DFT results

With DFT-r2SCAN, we obtain for a (120) slab of orthorhombic Fe2C in Pnnm, No. 58 a surface energy per unit area of 2.12 J/m^2.

Calculations on orthorhombic MgCoZn in Imma, No. 74 with r2SCAN+DMFT at 600 K with a fixed double counting (remark: with mostly assumed scattering) yield a κ_e(600 K) from paramagnetic DMFT of 28.4 W/mK.

With DFT-r2SCAN, we obtain for orthorhombic Co7Ni2 in Cmcm, No. 63 a volume of 10.6 A^3/atom.

With DFT-r2SCAN, we obtain for tetragonal BaPtIn6 in P4/mmm, No. 123 a ρ_calc of 8.00 g/cm^3, an energy relative to competing phases of 18 meV per atom, a crystal binding energy relative to isolated atoms of 3.29 eV/atom and a Fermi-level density of states of 0.31 per eV per atom.

With r2SCAN+rVV10, we obtain for a (1-20) slab of triclinic BiZrO4 in P-1, No. 2 a surface energy per unit area of 1.06 J/m^2.

Calculations on a (310) slab of tetragonal Y5HgTe4 in I4/m, No. 87 with r2SCAN+rVV10 yield a surface energy per unit area of 0.71 J/m^2.

Calculations on hexagonal ZrMoN2 in P63/mmc, No. 194 (temperature: 300) with DFT-HSE06 yield a 4ph share of the total scattering rate of heat-carrying phonons at room temperature (HSE06 phonon BTE) of 6.1 % and a phonon mean free path at 50% cumulative lattice thermal conductivity at room temperature (BTE, HSE06) of 48.4 nm.

Calculations on C40 NbSi2 in P6222 with DFT-r2SCAN yield a ρ_calc of 5.67 g/cm^3, an energy relative to competing phases of -125 meV per atom, a crystal binding energy relative to isolated atoms of 5.78 eV/atom and a Fermi-level density of states of 0.34 per eV per atom. When it is measured, the density is 5.65 g/cm³ (CrSi2 type, from lattice parameters).

With HSEsol, we obtain for monoclinic Cs2RbTe3 in C2/m, No. 12 a ΔH_f of -0.94 eV/atom.

Calculations on orthorhombic ordered In0.5Al0.5N in Pna21, No. 33 with DD-RSH-CAM with spin-orbit coupling yield a theoretical DD-RSH-CAM minimum direct gap minus fundamental gap of 0.00 eV.

Calculations on orthorhombic MgCrO4 in Cmcm, No. 63 with DFT-HSE06 yield a theoretical E_g^dir of 3.86 eV.

With DFT-r2SCAN, we obtain for huntite CaMg3(CO3)4 a r2SCAN-BTE κ_l ∥ a at room temperature of 2.90 W/mK, a r2SCAN lattice thermal conductivity κ_L in the b direction at room temperature from the phonon Boltzmann equation of 2.90 W/mK, a c-axis κ_lat at room temperature from first-principles Boltzmann transport (r²SCAN) of 3.29 W/mK, a MFP below which phonons contribute 50% of κ_lat at room temperature (r²SCAN, BTE) of 5.1 nm, an isotropic average of the lattice thermal conductivity tensor at room temperature without isotopic disorder (phonon Boltzmann equation, r2SCAN meta-GGA) of 3.06 W/mK and a τ_4ph⁻¹/τ_tot⁻¹ for heat-carrying modes (r2SCAN-BTE, T = 300 K) of 37.6 %.

With DFT-r2SCAN, we obtain for a (121) slab of tetragonal BaLaMgRuO6 in I-4, No. 82 a surface energy per unit area of 1.31 J/m^2.

With Ziman's formula (on r2SCAN's electron-phonon coupling, with PBEsol's spin-orbit correction), we obtain for orthorhombic Sr2IrO3 in Immm, No. 71 a relative increase in electron-phonon resistivity with temperature at room temperature in r²SCAN (spin-orbit correction included, if any) of 0.416 % per K.

Calculations on a (010) slab of orthorhombic BaLaCuTe3 in Cmcm, No. 63 with DFT-r2SCAN yield a surface energy per unit area of 0.42 J/m^2.

Calculations on tetragonal TiW7 in P4/mmm, No. 123 with DFT-r2SCAN yield a bulk modulus B of 291 GPa.

With DFT-HSE06, we obtain for rhombohedral LiMgAlMo3O12 in R-3, No. 148 a theoretical E_g^dir of 5.60 eV, a theoretical band gap with SOC of 5.50 eV, a ρ_calc of 3.36 g/cm^3 and an energy relative to competing phases of 5 meV per atom.

Calculations on hexagonal perovskite Ba5Ta4O15 with G0W0@r2SCAN, with spin-orbit coupling where it matters, averaged at 300 K, over all directions yield an average electron effective mass (G0W0) of 1.19 m₀.

Calculations on ilmenite-type NaNbO3 in R-3, No. 148 with r2SCAN+rVV10 yield a r2SCAN-BTE κ_l ∥ a at room temperature of 6.76 W/mK, a r2SCAN lattice thermal conductivity κ_L in the b direction at room temperature from the phonon Boltzmann equation of 6.76 W/mK, a c-axis κ_lat at room temperature from first-principles Boltzmann transport (r²SCAN) of 3.32 W/mK, a MFP below which phonons contribute 50% of κ_lat at room temperature (r²SCAN, BTE) of 26.3 nm, an isotropic average of the lattice thermal conductivity tensor at room temperature without isotopic disorder (phonon Boltzmann equation, r2SCAN meta-GGA) of 5.62 W/mK and a τ_4ph⁻¹/τ_tot⁻¹ for heat-carrying modes (r2SCAN-BTE, T = 300 K) of 6.8 %.

With DFT-r2SCAN, we obtain for Cr4SnS8 in F-43m a net magnetization of 0.00 μB per atom.

With r2SCAN, quasi-harmonic to first order, we obtain for monoclinic Sr2SiO4 a r2SCAN-calculated average linear thermal expansivity at room temperature of 10.9 ppm/°C, a mean linear CTE (300–1000 K, r2SCAN) of 12.1 ppm/°C, a thermodynamic Gruneisen parameter γ_th at room temperature from the r2SCAN meta-GGA of 1.32 and a thermal pressure coefficient αK_T at room temperature calculated with r²SCAN of 2.91 MPa/K.

Calculations on rhombohedral BiSb3Te6 in R3m, No. 160 with strained cells' levels (r2SCAN, without spin-orbit coupling) yield a hole deformation potential of 5.1 eV.

Calculations on trigonal SrRu2O6 in P-31m, No. 162 with HSE06, on the structure from r2SCAN, of the electrons alone, at long wavelengths yield a birefringence Δn of 0.974 and a refr. index of 2.522.

Calculations on orthorhombic Np with DFT-r2SCAN yield a shear modulus G of 108 GPa and a Young's modulus E of 265 GPa. In the lab, Np (Pnma) shows a shear modulus of 82 GPa (polycrystal, 298 K, From ultrasonic shear speed) and a Young's modulus of 200 GPa (polycrystal, 298 K, From ultrasonic longitudinal and shear speeds).

Calculations on CdSiP2 in I-42d with an independent-particle absorption spectrum (r2SCAN, shifted to HSE06's gap) yield a theoretical absorption onset offset E_onset − E_g of 0.71 eV, a Δn(589 nm) of 0.029 and a n at 589 nm of 3.36. In experiments on CdSiP2 (I-42d), the size of the birefringence is 0.05 (at 1060 nm, optically negative) and the refractive index is 3.379 (at 632.8 nm, along c, 300 K).

Calculations on monoclinic CrNbO4 in C2/m, No. 12 with DFT-HSE06 yield a theoretical bandgap of 3.91 eV. In the lab, CrNbO4 (alloy, P42/mnm) shows a band gap of 2.39 eV (UV-vis diffuse reflectance).

With DFT-r2SCAN, we obtain for the (130) surface of Sc6Ni2Pd in Immm (no spin) an E_vac − E_F of 3.40 eV.

Calculations on tetragonal La2Hg3 in I4/mmm, No. 139 with DFT-r2SCAN yield a ρ_calc of 10.38 g/cm^3, an energy relative to competing phases of 47 meV per atom, a crystal binding energy relative to isolated atoms of 2.39 eV/atom and a Fermi-level density of states of 0.45 per eV per atom.

With G0W0@r2SCAN, we obtain for Mg5Te4S in I-4m2 (gap: G0W0, wavelength: 589, thickness: 500) a theoretical E_g (G0W0, target gap for shifting the spectrum) of 3.96 eV.

Calculations on t-Fe3B in I-4, No. 82 (double counting: fixed, bands: r2scan, kelvin: 600) with r2SCAN+DMFT at 600 K with a fixed double counting yield a change in resistivity ρ on lowering the assumed scattering rate from Γ to Γ/10 of 7 % and a κ_e(600 K) from paramagnetic DMFT of 15.9 W/mK.

Calculations on monoclinic Ta11W5 in Pm, No. 6 with r2SCAN+rVV10 yield a volume of 17.1 A^3/atom.

Calculations on trigonal EuCd2I6 in P-31m, No. 162 (temperature: 300) with Boltzmann equation in r2SCAN+rVV10 yield a mean relative phonon linewidth at room temperature (BTE, r2SCAN) of 7.43 % and a relative coherence contribution to the lattice thermal conductivity at room temperature (BTE, r2SCAN) of 16.69 %.